First-principles data

Within PBEsol, delta′-NbN (space group P6<sub>3</sub>/mmc) ((0001) in-plane biaxial strain of -0.5%) is found to have an a-axis lattice constant of 2.943 Å, a lattice parameter c of 5.519 Å, a D<sub>calc</sub> of 8.578 g/cm^3, an average nearest-neighbor distance of 2.189 Å, a distance from niobium to the closest atom in its first coordination shell of 2.189 Å and a maximum first-shell bond length around niobium of 2.189 Å. In the lab, unstrained NbN (NaCl type, Fm-3m) shows a density of 8.4 g/cm³. In the lab, unstrained NbN (δ', anti-NiAs type, P63/mmc) shows a = 2.968, c = 5.549 Å (298 K). NaKO (space group F-43m) (pressurized to 5 GPa) was studied in PBE, where its volume per atom equals 16.9 Å³/atom. GaIn<sub>3</sub>Se<sub>3</sub>S (space group P3m1) was studied in GW (G0W0@PBEsol), where its calculated lowest direct band-gap energy E<sub>dir</sub> equals 0.998 eV. Within Stillinger-Weber (force field), hawleyite (CdS) ((111) in-plane biaxial strain of +1.5%) is found to have a volume per atom of 25.4 Å³/atom. Experimentally, unstrained CdS (F-43m) has a volume of 24.81 Å³/atom (diffraction).